Simulation summary

formula & symmetry & system & method & remark & result & experiment \\
\hline
ordered In$_{0.5}$Ga$_{0.5}$Se & - & free-standing 2D crystal & SCAN & doubtful & ionization potential (IP) 6.08 eV & - \\
AgPbAs & P4$_2$/mmc & at 1.5 GPa & SevenNet-l3i5 (machine-learned potential) & without LO-TO splitting & highest-frequency Γ mode without LO–TO splitting 244 cm^-1 & - \\
ordered Sn$_{0.25}$Ge$_{0.75}$O$_2$ & Immm & - & DFT (PBEsol) & - & hole effective mass m$_h$* harmonically averaged over directions 1.313 m₀ & - \\
AlPO$_4$ (aluminium orthophosphate) & I-4 & - & HSE06@PBE & - & theoretical energy band gap 7.66 eV & AlPO4 (phase not stated): optical gap 8.1 eV \\
SbI$_3$Cl$_8$ & P-1 & +0.5% uniaxial strain along [100] & PBE+D3(BJ) & without LO-TO splitting & highest-frequency Γ mode without LO–TO splitting 341 cm^-1 & - \\
NaLi$_2$CuMoSe$_4$ & P-42m & - & HSE06 hybrid DFT & not the ground state & magnetic moment 0.22 μB/atom & - \\
ordered ZnSn$_{0.5}$Ge$_{0.5}$O$_3$ & R3 & - & SevenNet-l3i5+D3(BJ) (machine-learned potential) & - & lowest zone-center optical phonon frequency (negative if imaginary) 112.8 cm^-1 & - \\
CaH2O2 & - & sheet & DFT-LDA & - & E$_{vac}$ − E$_{CBM}$ 0.74 eV & - \\
CaMnCo$_4$O$_8$ & F-43m & - & PBE+U & - & largest local magnetic moment (spin contribution) 4.520 μ_B & - \\
Sr$_2$PdTeO$_6$ & I4/m & - & PET-OMat-S (machine-learned potential) & without LO-TO splitting & highest-frequency Γ mode without LO–TO splitting 627 cm^-1 & - \\
GeSSe & P6$_3$mc & - & PBE+D3(BJ) & - & lowest zone-center optical phonon frequency (negative if imaginary) 26.41 cm^-1 & - \\
Ni$_4$TiGeO$_8$ & F-43m & - & HSE06 hybrid DFT & not the ground state & theoretical energy band gap 3.68 eV & - \\
Ta$_3$Ir$_2$Co$_6$Al & Cm & - & DFT (PBEsol) & - & lattice parameter a 8.146 Å; b-axis lattice constant 4.951 Å; c 8.207 Å; D$_{calc}$ 13.98 g cm⁻³; mean distance to the closest neighbouring atom 2.406 Å; conventional unit cell angle β 110.2 ° & - \\
ZrSi (zirconium monosilicide) & Cmmm & - & PET-OMat-S (machine-learned potential) & - & atomic volume 18.2 Å3/atom & ZrSi (Cmcm): volume 17.49 Å³/atom (diffraction) \\
MnVSb2 & P-3m1 & - & SevenNet-0 (machine-learned potential) & - & atomic volume 20.4 Å3/atom & - \\
W2MoGeSi5 & I4mm & - & PET-MAD-S 1.6 (machine-learned potential) & - & bulk elastic modulus 193 GPa & - \\